Crystal & Symmetry & System & Method & Remark & Volume [Å³ per atom] & lab value \\
\hline
ordered CdIn₁.₅Ga₀.₅O₄ & R3̄m & -0.8% biaxial strain parallel to (0001) & PBE & - & 13.6 & - \\
ordered Zn₀.₅Cd₀.₅WO₃ & R3 & external pressure of 10 GPa & LDA & - & 10.7 & - \\
AgNaBr2 & R-3m & - & PET-MAD-S 1.6 (machine-learned potential) & - & 25.2 & - \\
MnFePd2 & Pmmm & - & PBE & not the ground state & 14.5 & - \\
AlAs (aluminum arsenide) & - & +0.5% biaxial strain parallel to (001) & CHGNet 0.3.0 (machine-learned potential) & - & 23.6 & unstrained AlAs (F-43m): volume = 22.67 Å³/atom (diffraction) \\
LiNbO₃ (lithium niobium oxide) & P4/mbm & - & RPBE & - & 11.7 & LiNbO3 (R3c): volume = 10.63 Å³/atom (293 K, diffraction) \\
Se & P3₁21 & -2.4% biaxial strain parallel to (0001) & r²SCAN+D3(BJ) & doubtful: it relaxed to a cell whose proportions differ from the given one's by over 8% & 25.9 & unstrained Se (P3221): volume = 27.10 Å³/atom (diffraction) \\
ordered Cd₀.₅Hg₀.₂₅Zn₀.₂₅S & Cm & - & PET-OMat-S (machine-learned potential) & - & 23.4 & - \\
Ga₂Hf₃C₄P & R3m & - & PBEsol & - & 12.7 & - \\
BeCu₂SiC₂ & P6̄m2 & - & rev-vdW-DF2 & - & 10.6 & - \\
CsGeI₂Br & Pmmm & +2% biaxial strain parallel to (001) & PET-OMAD-S (machine-learned potential) & - & 38.3 & - \\
Tb3MnB7 & Cmcm & - & PBE & - & 11.6 & - \\